DFT results

At the PBEsol level, orthorhombic ZrNbN2 (Pmmn) shows a volume of 11.1 Å³/atom.

According to PET-MAD-S 1.6 (machine-learned potential), anti-CdI2-type dititanium monoxide (P-3m1) has a volume of 12.2 Å³/atom.

According to LDA, trigonal TaNbSi3C5 (P3m1) (at 6 gigapascals) has a volume of 11.3 Å³/atom.

According to PET-MAD-S 1.6 (machine-learned potential), zinc-blende cadmium monosulfide (F-43m) has a volume of 25.4 Å³/atom. Experimentally, it has a volume of 24.81 Å³/atom (diffraction).

According to LDA, cubic InYScAl (F-43m) has a volume of 21.5 Å³/atom.

According to optPBE-vdW, In2Al2PAs3 (Fmm2) has a volume of 25.8 Å³/atom.

At the MACE-MPA-0 (machine-learned potential) level, Sc2O (I41/amd) shows a volume of 15.8 Å³/atom.

At the r²SCAN+D3(BJ) level, Ca3Al2O6 (I4/mmm) shows a volume of 11.3 Å³/atom. Experimentally, Ca3Al2O6 (Pm-3m) has a volume of 13.43 Å³/atom (diffraction).

According to r²SCAN, trigonal La2CF2 (P-3m1) has a volume of 18.2 Å³/atom.

At the HSE06 level, Ru2CoAl3 (P4/mmm) shows a volume of 12.5 Å³/atom.

According to PBEsol, trigonal ordered PbGe0.5Si0.5 (P3m1) has a volume of 28.9 Å³/atom.

According to PBEsol, Hf3SnO8 (I-42m) (+2.4% biaxial strain in the (001) plane) has a volume of 11.5 Å³/atom.